First-principles data

| Compound | Symmetry | Case | Theory | Volume per atom [A^3/atom] | measured |
|---|---|---|---|---|---|
| K4H2ClBr | #10 | +3% biaxial strain in the (001) plane | PET-OMat-S (machine-learned potential) | 30.6 | - |
| AgHfPO5 | C2/c | - | PBEsol | 13.2 | - |
| ZnInAsSe | R3m | +1% biaxial strain in the (0001) plane | PBEsol+D3 | 25.6 | - |
| SrSi2-type barium silicide | - | +1% uniaxial strain along [001] | r2SCAN | 25.6 | unstrained BaSi2 (P-3m1): volume 25.20 Å³/atom (diffraction) |
| NaMgHgSb | F-43m | - | r2SCAN | 23.9 | - |
| BaLaCuS2Se | #63 | - | r²SCAN+D4 | 26.4 | - |
| HfPdCuSi2 | #119 | - | HSE12s+SOC | 14.8 | - |
| PbCd2SSe2 | P3m1 | - | PBEsol | 23.2 | - |